Simulation summary

yttrium nickel germanide (YNi3Ge2) in C2/m
functional: DFT-r2SCAN
remark: the magnetic order is undecided
largest atomic moment: 0.31 μB
magnetisation: 0.05 T
size of the spin polarisation at Fermi level: 2 %
lead of parallel spins over the best other order: 4 meV per magnetic atom

B20 manganese silicide
functional: DFT-r2SCAN
largest atomic moment: 2.19 μB
magnetisation: 1.00 T
size of the spin polarisation at Fermi level: 66 %
lead of parallel spins over the best other order: 59 meV per magnetic atom
expt.: ordered moment = 0.4 μB (for Mn, roughly, in the limit of 0 K), saturation magnetisation = 0.188 T (field-induced saturation, low temperature)

lanthanum copper oxide (LaCu7O12) in Im-3
functional: r2SCAN+U
largest atomic moment: 0.84 μB
magnetisation: 0.00 T
lead of parallel spins over the best other order: -217 meV per magnetic atom

sodium calcium manganese antimonide (NaCa8Mn15Sb16) in Cm
functional: r2SCAN+rVV10
largest atomic moment: 4.29 μB
magnetisation: 0.06 T
size of the spin polarisation at Fermi level: 3 %
lead of parallel spins over the best other order: -206 meV per magnetic atom

neodymium chromium ruthenium oxide (Nd8Cr7RuO24) in P-1
functional: r2SCAN+U
remark: 4f moments left out
largest atomic moment: 2.38 μB
magnetisation: 0.05 T
lead of parallel spins over the best other order: -41 meV per magnetic atom

SrCoP2O7 in P2_1/c
functional: r2SCAN+U
remark: the magnetic order is undecided
largest atomic moment: 2.59 μB
magnetisation: 0.00 T
lead of parallel spins over the best other order: -1 meV per magnetic atom

intermetallic MnNi7 in Fm-3m
functional: DFT-PBEsol
largest atomic moment: 3.04 μB
magnetisation: 1.03 T
size of the spin polarisation at Fermi level: 64 %
lead of parallel spins over the best other order: 28 meV per magnetic atom

intermetallic Co5Al in P-62m
functional: DFT-r2SCAN
largest atomic moment: 1.85 μB
magnetisation: 1.48 T
size of the spin polarisation at Fermi level: 47 %
lead of parallel spins over the best other order: 103 meV per magnetic atom